{"compound": "VBr3", "system": "isolated sheet, in-plane strain: +0.5%, biaxial", "method": "HSE06 hybrid DFT", "computed band gap [eV]": 2.29}
{"compound": "trigonal VMoS3Te", "space_group": "P3m1", "system": "biaxial ε∥ = +1.2%, (0001) plane", "method": "PBE+D3(BJ)", "computed band gap [eV]": 0.00}
{"compound": "rhombohedral BiKO2", "space_group": "R-3m", "system": "lattice parameters set to RbBiO2 values", "method": "PBE0@PBE", "computed band gap [eV]": 2.56}
{"compound": "orthorhombic Al4AgNiCo2", "space_group": "Pmmm", "system": "-1.5% uniaxial deformation along [100], cell otherwise fixed", "method": "GGA-PBE", "computed band gap [eV]": 0.00}
{"compound": "Co2GaSn", "space_group": "P4/mmm", "system": "at 3 GPa", "method": "GGA-PBE", "computed band gap [eV]": 0.00}
{"compound": "TaNbCN", "space_group": "Pm", "system": "+3% uniaxial strain along [100], other dimensions held", "method": "DFT-LDA", "computed band gap [eV]": 0.00}
{"compound": "cubic ZnSe", "system": "biaxial ε∥ = -4.5%, (001) plane", "method": "HSE06@PBE", "computed band gap [eV]": 2.13, "observed": "unstrained ZnSe (F-43m): band gap 2.7 eV (bulk)"}
{"compound": "tetragonal ordered Cd0.5Zn0.5Te", "space_group": "P-4m2", "system": "-1% uniaxial strain parallel to [100]", "method": "GGA-PBE", "computed band gap [eV]": 0.89}
{"compound": "orthorhombic TiNb2HfO8", "space_group": "Cmm2", "system": "+3% uniaxial deformation along [001], cell otherwise fixed", "method": "GGA-PBEsol", "computed band gap [eV]": 0.00}
{"compound": "NaBe2BO3F2", "space_group": "R32", "method": "GW (G0W0@PBE)", "computed band gap [eV]": 8.78}
{"compound": "Mo4SSe7", "space_group": "Pm", "method": "DFT-LDA", "computed band gap [eV]": 0.78}
{"compound": "orthorhombic ordered Cd0.25Zn0.75O", "space_group": "Amm2", "method": "vdW-DF2", "computed band gap [eV]": 0.38, "observed": "Cd0.25Zn0.75O (alloy, P63mc): band gap 2.46 eV (film, near-band-edge luminescence)"}
{"compound": "orthorhombic Al2InP3", "space_group": "Pmm2", "system": "+2% uniaxial strain parallel to [010]", "method": "HSE06@PBE", "computed band gap [eV]": 2.12}
{"compound": "rhombohedral Ni2CoRu2Si10", "space_group": "R3m", "system": "P = 4 GPa", "method": "GGA-PBEsol", "computed band gap [eV]": 0.00}
{"compound": "monoclinic Al4PAs2Sb", "space_group": "Cm", "system": "lattice parameters set to Ga4PAs2Sb values", "method": "HSE06 hybrid DFT", "computed band gap [eV]": 1.51}
{"compound": "tetragonal ZnK3H5", "space_group": "I4/mcm", "system": "biaxial ε∥ = -0.75%, (001) plane", "method": "HSE06@PBE", "computed band gap [eV]": 4.80}
{"compound": "As3InO4Se2", "space_group": "Amm2", "method": "GGA-PBEsol", "computed band gap [eV]": 0.00}
{"compound": "trigonal ordered K0.5Na0.5Cl", "space_group": "P-3m1", "system": "biaxial ε∥ = -0.75%, (0001) plane", "method": "GW (G0W0@PBE)", "computed band gap [eV]": 7.82}
{"compound": "orthorhombic GaInCdS4", "space_group": "P222", "system": "lattice parameters set to CdInGaSe4 values", "method": "GGA-PBEsol", "computed band gap [eV]": 1.14, "observed": "unstrained GaInCdS4 (phase not stated): band gap 2.58 eV (single crystal, 20 K, indirect, optical absorption edge)"}
{"compound": "51R-SiC", "system": "+1.5% uniaxial strain parallel to [0001]", "method": "r2SCAN meta-GGA", "computed band gap [eV]": 2.30, "observed": "unstrained SiC (3C): band gap 2.3 eV (indirect; same value listed for 0 K and room temperature)"}
{"compound": "orthorhombic SnZrSi2O8", "space_group": "Immm", "system": "(001)-plane biaxial strain: -4.5%, cell clamped out of plane", "method": "PW91", "computed band gap [eV]": 3.47}
{"compound": "orthorhombic BiSbO4", "space_group": "Cmmm", "method": "TPSS", "computed band gap [eV]": 0.96}
{"compound": "hexagonal BN", "space_group": "P-6m2", "method": "HSE03", "computed band gap [eV]": 5.43, "observed": "optical gap 6.04 eV (deep-UV cryogenic micro-photoluminescence of the exciton)"}
{"compound": "trigonal Hg2Cd4SeTe5", "space_group": "P3m1", "system": "(0001)-plane biaxial strain: +2.4%, cell clamped out of plane", "method": "DFT-LDA", "remark": "doubtful: so small a gap may close between the k-points", "computed band gap [eV]": 0.04}
{"compound": "hexagonal MoSeS", "space_group": "P-6m2", "system": "biaxial ε∥ = +1.5%, (0001) plane", "method": "HSE06@PBE", "computed band gap [eV]": 0.85, "observed": "MoSeS (Janus 1H monolayer, P3m1): optical gap 1.75 eV (monolayer, 77 K, photoluminescence)"}
{"compound": "fluorite-type SnO2", "space_group": "Fm-3m", "method": "r²SCAN+SOC", "computed band gap [eV]": 0.86, "observed": "SnO2 (rutile, P42/mnm): band gap 3.5 eV"}
{"compound": "monoclinic Ge2Sb2S2Te3", "space_group": "Cm", "method": "GLLB-SC", "computed band gap [eV]": 0.62}
{"compound": "monoclinic SrCsI3", "space_group": "Cm", "method": "HSE06@PBE", "computed band gap [eV]": 4.64}
{"compound": "tetragonal MnZr3", "space_group": "P4/mmm", "method": "GGA-PBEsol", "computed band gap [eV]": 0.00}
{"compound": "hexagonal YTe", "space_group": "P-6m2", "system": "biaxial ε∥ = +1.5%, (0001) plane", "method": "GGA-PBEsol", "computed band gap [eV]": 0.00, "observed": "unstrained YTe (Fm-3m): band gap 0 eV (a metal, no gap)"}
{"compound": "orthorhombic HfPbO3", "space_group": "Amm2", "method": "HSE06@PBE", "computed band gap [eV]": 3.66, "observed": "HfPbO3 (perovskite, Pbam): band gap 3.4 eV (optical measurement)"}
{"compound": "tetragonal Sn2ZrBa3O9", "space_group": "P4/mmm", "system": "P = 2 GPa", "method": "GGA-PBEsol", "computed band gap [eV]": 1.61}